{"formula": "hexagonal LaY", "sg": "P-6m2", "xc": "LDA", "lattice constant a [Å]": 3.560, "lattice constant c [Å]": 5.726, "density [g/cm³]": 6.020, "mean distance to the nearest neighbour [Å]": 3.524, "shortest distance from Y to its first shell of neighbours [Å]": 3.524, "longest distance from Y to its first shell of neighbours [Å]": 3.560}
{"formula": "tetragonal TaO2F", "sg": "P4/mmm", "xc": "PBEsol", "lattice constant a [Å]": 3.863, "lattice constant c [Å]": 4.062, "density [g/cm³]": 6.354, "mean distance to the nearest neighbour [Å]": 1.956, "shortest distance from O to its first shell of neighbours [Å]": 1.931, "longest distance from O to its first shell of neighbours [Å]": 1.931}
{"formula": "trigonal CoCu", "sg": "P3m1", "xc": "PBE", "lattice constant a [Å]": 2.510, "lattice constant c [Å]": 12.56, "density [g/cm³]": 8.901, "mean distance to the nearest neighbour [Å]": 2.481, "shortest distance from Co to its first shell of neighbours [Å]": 2.421, "longest distance from Co to its first shell of neighbours [Å]": 2.581}
{"formula": "MoO3", "case": "two-dimensional structure", "xc": "PBEsol", "lattice constant a [Å]": 3.678, "lattice constant b [Å]": 3.855, "mean distance to the nearest neighbour [Å]": 1.761, "height between the outermost atoms [Å]": 6.271, "shortest distance from Mo to its first shell of neighbours [Å]": 1.673, "longest distance from Mo to its first shell of neighbours [Å]": 2.116}
{"formula": "orthorhombic Ho8Nd4Mn5Bi", "sg": "Immm", "xc": "PBE", "lattice constant a [Å]": 9.623, "lattice constant b [Å]": 9.815, "lattice constant c [Å]": 9.945}
{"formula": "orthorhombic Ga4AlAs4Sb", "sg": "Imm2", "xc": "PBE", "lattice constant a [Å]": 4.135, "lattice constant b [Å]": 4.137, "lattice constant c [Å]": 29.08, "density [g/cm³]": 4.855, "mean distance to the nearest neighbour [Å]": 2.515, "shortest distance from Sb to its first shell of neighbours [Å]": 2.630}
{"formula": "monoclinic ZnSn5O6", "sg": "Cm", "case": "at 10 GPa", "xc": "r2SCAN+D3(BJ)", "lattice constant a [Å]": 9.821, "lattice constant b [Å]": 5.204, "lattice constant c [Å]": 6.775, "density [g/cm³]": 7.327, "mean distance to the nearest neighbour [Å]": 2.096, "mean distance from the Zn site to its 4 nearest neighbours [Å]": 2.024}
{"formula": "monoclinic Sn2HfGeSi2N8", "sg": "Cm", "xc": "PBEsol", "lattice constant a [Å]": 10.31, "lattice constant b [Å]": 6.076, "lattice constant c [Å]": 6.004, "density [g/cm³]": 7.051, "mean distance to the nearest neighbour [Å]": 1.905, "β of the conventional cell [°]": 124.7}
{"formula": "MnWF6", "sg": "R-3", "xc": "PBE", "lattice constant a [Å]": 5.648, "lattice constant c [Å]": 14.32, "density [g/cm³]": 4.442, "mean distance to the nearest neighbour [Å]": 2.001}
{"formula": "orthorhombic In5NP3As", "sg": "Imm2", "xc": "r2SCAN", "lattice constant a [Å]": 4.093, "lattice constant b [Å]": 4.093, "lattice constant c [Å]": 28.47, "density [g/cm³]": 5.264, "mean distance to the nearest neighbour [Å]": 2.467}
{"formula": "SnHfO4", "sg": "Pnc2", "xc": "PBEsol", "lattice constant a [Å]": 5.208, "lattice constant b [Å]": 4.860, "lattice constant c [Å]": 5.689, "density [g/cm³]": 8.332, "mean distance to the nearest neighbour [Å]": 2.030}
{"formula": "Heusler TaRu2Al", "sg": "Fm-3m", "xc": "PBE", "lattice constant a [Å]": 6.183, "density [g/cm³]": 11.52, "mean distance to the nearest neighbour [Å]": 2.677, "shortest distance from Ta to its first shell of neighbours [Å]": 2.677, "longest distance from Ta to its first shell of neighbours [Å]": 2.677, "experiment": "a = 6.13 Å (powder X-ray diffraction)"}
{"formula": "tetragonal Na4Ag4Se2TeS", "sg": "I4mm", "xc": "LDA", "lattice constant a [Å]": 5.898, "lattice constant c [Å]": 14.19, "density [g/cm³]": 5.660, "mean distance to the nearest neighbour [Å]": 2.768, "shortest distance from Ag to its first shell of neighbours [Å]": 2.648, "longest distance from Ag to its first shell of neighbours [Å]": 3.272}
{"formula": "trigonal ScTaSe2Te2", "sg": "P3m1", "xc": "PBE+D3(BJ)", "lattice constant a [Å]": 3.558, "lattice constant c [Å]": 13.55, "density [g/cm³]": 7.143, "mean distance to the nearest neighbour [Å]": 2.699, "shortest distance from Sc to its first shell of neighbours [Å]": 2.570, "longest distance from Sc to its first shell of neighbours [Å]": 2.570}
{"formula": "hexagonal W3Ru3AlSi2", "sg": "P-62m", "case": "at 8 GPa", "xc": "PBE", "lattice constant a [Å]": 6.098, "lattice constant c [Å]": 3.939, "density [g/cm³]": 12.28, "mean distance to the nearest neighbour [Å]": 2.446, "shortest distance from W to its first shell of neighbours [Å]": 2.662, "longest distance from W to its first shell of neighbours [Å]": 3.384}
{"formula": "LiF", "xc": "r2SCAN", "lattice constant a [Å]": 3.979, "density [g/cm³]": 2.735, "mean distance to the nearest neighbour [Å]": 1.989, "shortest distance from F to its first shell of neighbours [Å]": 1.989, "longest distance from F to its first shell of neighbours [Å]": 1.989, "experiment": "a = 4.027 Å (NaCl structure, 299 K), density 2.64 g/cm³ (single crystal, 295.4 K)"}
{"formula": "TaGaP", "sg": "P-62m", "case": "+1% uniaxial strain along [0001]", "xc": "PBEsol", "lattice constant a [Å]": 6.894, "lattice constant c [Å]": 3.378, "density [g/cm³]": 10.09, "mean distance to the nearest neighbour [Å]": 2.581, "shortest distance from P to its first shell of neighbours [Å]": 2.519, "longest distance from P to its first shell of neighbours [Å]": 2.716}
{"formula": "orthorhombic Fe4Co3Ni", "sg": "Cmmm", "xc": "PBEsol", "lattice constant a [Å]": 5.810, "density [g/cm³]": 8.598, "mean distance to the nearest neighbour [Å]": 2.423, "shortest distance from Fe to its first shell of neighbours [Å]": 2.414}
{"formula": "Ga3AlP3As", "sg": "Cm", "case": "+1% biaxial strain in the (001) plane", "xc": "PBE", "lattice constant a [Å]": 13.18, "lattice constant b [Å]": 3.974, "lattice constant c [Å]": 6.775, "density [g/cm³]": 3.846, "mean distance to the nearest neighbour [Å]": 2.401, "shortest distance from P to its first shell of neighbours [Å]": 2.374}
{"formula": "monoclinic GeCSe4", "sg": "C2/m", "case": "at 6 GPa", "xc": "PBEsol", "lattice constant a [Å]": 10.07, "lattice constant b [Å]": 6.073, "lattice constant c [Å]": 7.929, "density [g/cm³]": 5.503, "mean distance to the nearest neighbour [Å]": 2.033, "shortest distance from Se to its first shell of neighbours [Å]": 1.830}
{"formula": "hexagonal LiZn3B", "sg": "P6/mmm", "case": "at 6 GPa", "xc": "PBE", "lattice constant a [Å]": 5.129, "lattice constant c [Å]": 5.655, "density [g/cm³]": 5.514, "mean distance to the nearest neighbour [Å]": 2.295, "shortest distance from Li to its first shell of neighbours [Å]": 2.827, "longest distance from Li to its first shell of neighbours [Å]": 3.010}
{"formula": "trigonal Hf2ZrC3", "sg": "P-3m1", "xc": "PBE", "lattice constant a [Å]": 3.304, "lattice constant c [Å]": 8.092, "density [g/cm³]": 10.51, "mean distance to the nearest neighbour [Å]": 2.334}
{"formula": "monoclinic GaB5N4P2", "sg": "Cm", "xc": "PBE+D3(BJ)", "lattice constant a [Å]": 14.63, "lattice constant b [Å]": 2.806, "lattice constant c [Å]": 9.021, "density [g/cm³]": 2.701, "mean distance to the nearest neighbour [Å]": 1.572, "β of the conventional cell [°]": 126.7}
{"formula": "monoclinic GeSi5N8", "sg": "Pm", "case": "-0.8% biaxial strain in the (001) plane", "xc": "PBEsol", "lattice constant a [Å]": 7.616, "lattice constant b [Å]": 2.916, "lattice constant c [Å]": 7.721, "density [g/cm³]": 3.615, "mean distance to the nearest neighbour [Å]": 1.737, "shortest distance from Si to its first shell of neighbours [Å]": 1.720}